r2SCAN run on W2MoAl3N6 (P3m1), neutral W vacancy (site 1 of 2), 48-atom cell (remark: doubtful: the cells may differ in a second way, such as a distortion that only some of them made, so their differences needn't come from the stated change) finished: density of states within about 0.4 eV of the Fermi level = 0.310 states/eV per atom, spin polarisation near the Fermi level = -13.86 %, net spin moment of the cell = 1.706 μB, largest spin moment on one atom = 0.340 μB
MACE-MPA-0 (machine-learned potential) run on monoclinic Ir3Zn7 (C2/m), (1 0 0) surface plane, t_film = 20.0 Å finished: surface energy = 1.5 J/m2
HSEsol run on monoclinic Ag2CdGeSeTe3 (Cm), (0 1 0) surface plane, t_film = 13.3 Å finished: ionization energy = 5.6 eV
r2SCAN run on cubic TiAuAl (F-43m) finished: volume = 19 Å³/atom
r2SCAN+SOC run on tetragonal SrRuPF (P4/nmm), (1 0 0) surface plane, t_film = 6.0 Å finished: density of states within about 0.2 eV of the Fermi level = 0.387 states/eV per atom
PET-MAD-S 1.6 (machine-learned potential) run on monoclinic In6P2As3Sb (P2/m), (1 1 0) surface plane, t_film = 10.3 Å finished: surface energy = 0.5 J/m2
HISS run on orthorhombic Mg2CdZn2Se5 (Imm2), (1 0 0) surface plane, t_film = 8.2 Å finished: electron affinity = 3.4 eV
MEAM (force field) run on CoCu8 (I4/mmm) finished: bulk modulus = 148 GPa
r2SCAN run on tetragonal SrAu2Ge2 (P4/nmm), (1 1 0) surface plane, t_film = 6.7 Å finished: density of states within about 0.2 eV of the Fermi level = 0.550 states/eV per atom
PBEsol run on ScAuIn (P-62m), neutral Au vacancy (next to 3 In and 6 Sc), 27-atom cell finished: density of states within about 0.4 eV of the Fermi level = 0.471 states/eV per atom
PBEsol run on K3InBr4 (I4/mmm), (100) surface, 6.5 Å film finished: ionization energy = 4.6 eV
PBEsol run on orthorhombic BiSeI (Pnma), (0 1 0) surface plane, t_film = 6.3 Å finished: electron affinity = 4.2 eV; vs measured: BiSeI (Pnma): electron affinity = 4.1 eV (film, UPS ionisation energy minus the measured optical gap)
LDA run on InAl3N4 (Amm2), neutral Al vacancy (site 2 of 2), 32-atom cell, from the pure elements (remark: doubtful: it includes the strain energy of another functional's geometry) finished: formation energy = 9.1 eV
HSE06 run on orthorhombic Zn2Al3GaSe4S4 (P222) finished: theoretical band gap = 3.0 eV
PBEsol run on tetragonal Fe5CoNi4 (P4/mmm), (1 1 0) surface plane, t_film = 3.5 Å finished: net magnetic moment = 1.9 μB/atom
HSE06 run on tetragonal LiAgUF8 (I-4m2) finished: density = 4.944 g/cm³, mean distance to the nearest neighbour = 2.173 Å, lattice constant a = 5.668 Å, lattice constant c = 10.56 Å, mean distance from Ag to its 8 nearest neighbours = 2.499 Å, mean distance from Li to its 8 nearest neighbours = 2.436 Å